compound  space group  system  functional  calculated band gap [eV]  measured
IrSbTe  P213, no. 198  -  HSE06 hybrid DFT  1.25  -
ZnSe  P42/mnm, no. 136  -  revTPSS  1.60  ZnSe (sphalerite, F-43m): band gap 2.58 eV (at Γ)
In2FeS4(101) surface  I-42m, no. 121  14.8 Å film  DFT-LDA  0.00  bulk In2FeS4 (alloy, Fd-3m): band gap 1.46 eV (20 K, optical transmission)
Ru2TaMg(110) surface  Fm-3m, no. 225  4.4 Å film  DFT (PBEsol)  0.00  -